Within SevenNet-0 (machine-learned potential), MgSnO2 (P3m1) is found to have an atomic volume of 16 Å^3/atom.
FeCa2SbO6 (P2_1/m, no. 11) (+4.5% biaxial strain in the (100) plane) was studied in optB88-vdW (remark: not the ground state; doubtful), where its density of electronic states g(E) within roughly 0.4 eV on either side of the Fermi level equals 0.168 states/eV per atom and its spin polarization near the Fermi level equals -37.16 %.
When unstrained SiO2 (P3121) is measured, the volume is 12.62 Å³/atom (diffraction). Within PBEsol+D3(BJ), alpha-quartz SiO2 (P3221) (-1% biaxial strain in the (0001) plane) is found to have an atomic volume of 12 Å^3/atom.
zinc-blende Si0.5Ge0.5 was studied in LDA, where its static dielectric constant κ equals 15.